Formula	Symmetry	Theory	Remark	Elastic constant C33 [GPa]	Elastic constant C44 [GPa]	Elastic constant C66 [GPa]	expt.
ErVO4	I41/amd	HSEsol	-	358	53.2	20.9	C33 313 GPa (Brillouin scattering), C44 50.1 GPa (Brillouin scattering), C66 17.7 GPa (Brillouin scattering)
NbFeSb	F-43m	LAK	-	328	71.0	71.0	-
Cr3Si-type Mo3Si	-	r²SCANh	-	525	129	129	C44 130 GPa (single crystal, nanoindentation)
brownmillerite Sr2Co2O5	Ima2	B3LYP	-	175	47.1	55.6	-
akermanite Ca2MgSi2O7	-	BLYP	-	139	15.2	59.9	C33 151 GPa (295 K, piezoelectric resonance), C44 30 GPa (295 K, piezoelectric resonance), C66 54 GPa (295 K, piezoelectric resonance)
rock salt HfC	-	AM05	-	552	173	173	C44 180 GPa (B1 NaCl, 298 K)
chalcopyrite ZnSiP2	I-42d	B3LYP	-	137	74.5	71.2	-
CsCl-type TlCl	-	BLYP	-	35.6	1.6	1.6	C44 7.69 GPa (single crystal)
scheelite LiLuF4	-	LDA	-	195	43.9	21.3	-
geikielite (MgTiO3)	R-3	optB88-vdW	-	265	79.8	94.2	-
ReO3-type ScF3	-	GGA-PBEsol	-	253	18.4	18.4	-
α-As	-	GGA-PBE	-	26.2	30.1	39.6	C33 59.1 GPa (α-As), C44 22.5 GPa (single crystal, ultrasonic pulse echo), C66 50 GPa (single crystal, ultrasonic pulse echo)
rock salt EuTe	Fm-3m	revPBE	-	77.0	15.2	15.2	C44 16.3 GPa (single crystal, 77.6 K, ultrasonic velocities)
xenotime-type LuPO4	-	rev-vdW-DF2	-	375	81.7	22.5	C33 382 GPa (Brillouin scattering), C44 84.6 GPa (Brillouin scattering), C66 21.7 GPa (Brillouin scattering)
monoclinic Cu2GeS3	Cc	r²SCANh	-	146	31.9	42.1	-
LiN3	C2/m	r²SCAN0	-	155	4.3	22.1	-
euclase (BeAlSiO4(OH))	-	vdW-DF-cx	-	300	100	76.9	-
half-Heusler GdPdBi	-	GGA-PBEsol	-	141	39.6	39.6	-
rock salt HfN	Fm-3m	BLYP	-	512	107	107	C44 150 GPa (295 K, neutron scattering)
CsCl-type NH4Cl	P-43m	optB88-vdW	-	48.4	14.9	14.9	-
CuMnO2	C2/m	SCAN	-	396	28.4	42.8	-
Be3Al2Si6O18	P6/mcc	GGA-PBEsol	-	272	60.2	82.2	C33 280 GPa (beryl), C44 66.1 GPa (hexagonal, single crystal, 298 K), C66 97.25 GPa (beryl)
Rh	Fm-3m	vdW-DF-cx	-	460	207	207	C44 184 GPa (single crystal)
cubanite (CuFe2S3)	-	GGA-PBE	-	95.7	25.1	17.5	-
matlockite-type BaClF	-	BEEF-vdW	-	52.5	17.7	19.5	C33 65.6 GPa (sound velocities), C44 20.4 GPa (sound velocities), C66 23.8 GPa (sound velocities)
hexagonal close-packed Tb	-	optB88-vdW	-	84.8	21.3	24.5	C33 72.25 GPa (α, hcp, single crystal, 300 K, adiabatic), C44 21.6 GPa (295 K, measured values compiled by Hearmon)
SrGeO3	Pm-3m	optB88-vdW	-	295	145	145	-
η′-Cu6Sn5	-	BEEF-vdW	-	112	26.4	31.5	-
Ni3Si	Pm-3m	revTPSS	-	365	160	160	-
ferroelectric LiNbO3	-	AM05	-	225	52.6	66.7	C33 242.4 GPa (single crystal, constant electric field), C44 60 GPa (single crystal, constant field), C66 75 GPa (single crystal, from (c11-c12)/2)
α-B6O	-	r²SCAN	-	482	188	245	-
Co3O4	Fd-3m	revPBE+D3	D3 may have made this false	299	90.9	90.9	-